Computed values

RuSi15C16 [P3m1] was studied in r²SCANh, where its calculated bandgap energy equals 1.52 eV.
TaO2I [Cmcm] was studied in HSE, where its calculated bandgap energy equals 1.52 eV.
Within r²SCAN, LuOF [R-3m] is found to have a calculated bandgap energy of 5.68 eV.
Within r²SCAN+rVV10, Cs4PtSn9 [Cmme] is found to have a calculated bandgap energy of 1.16 eV.
BaCaTe2 [R-3m] was studied in HSE, where its calculated bandgap energy equals 2.10 eV.
CaHf3O7 [R-3m] was studied in HSE, where its calculated bandgap energy equals 4.74 eV.
Within r²SCAN+D4, Ta4SeS [P4mm] is found to have a calculated bandgap energy of 0.00 eV.
Within HSE, HgZn11Ga4S16Cl4 [P-4] is found to have a calculated bandgap energy of 2.74 eV.
Within r²SCAN+U, YCuO3 [C2] is found to have a calculated bandgap energy of 0.00 eV.
Within HSE, rutile PbO2 is found to have a calculated bandgap energy of 0.27 eV. As measured, it has an optical gap of 1.7 eV (β).
Within HSE, LiTl5Ag4S10 [C2/m] is found to have a calculated bandgap energy of 0.00 eV.
Tl3PO4 [P63] was studied in r²SCAN+rVV10, where its calculated bandgap energy equals 2.78 eV.
EuHg23Cd8S32 [P-42m] was studied in HSE, where its calculated bandgap energy equals 0.15 eV.
MgSnN2 [P-4m2] was studied in r²SCAN+rVV10, where its calculated bandgap energy equals 1.28 eV. Measurements on MgSnN2 (alloy, Fm-3m) find a band gap of 2.3 eV.
CaTe [P63/mmc] was studied in HSE06+D3, where its calculated bandgap energy equals 2.65 eV. When CaTe (Fm-3m) is measured, the optical gap is 4.1 eV.
CsZr2(AsO4)3 [R-3c] was studied in HSE, where its calculated bandgap energy equals 6.66 eV.
Within HSE, Mg23RuMo8O48 [P1] is found to have a calculated bandgap energy of 2.33 eV.
Within HSEsol, Sr20O8(AsO3)5(AsO4)3 [P1] is found to have a calculated bandgap energy of 4.38 eV.
Within HSE, AgInTe2 [I-42d] is found to have a calculated bandgap energy of 0.98 eV. Experimentally, it has a band gap of 0.96 eV (chalcopyrite).
K5SbTe [P63/mmc] was studied in HSE06+D3, where its calculated bandgap energy equals 1.26 eV.
LaRh2As [Cmcm] was studied in r²SCAN+rVV10, where its calculated bandgap energy equals 0.00 eV.
Within HSE, B2AsP [P3m1] is found to have a calculated bandgap energy of 1.48 eV.
La15AuO24 [P-1] was studied in HSE, where its calculated bandgap energy equals 3.54 eV.
Within HSE, Mg6Ti9N16 [R-3m] is found to have a calculated bandgap energy of 1.08 eV.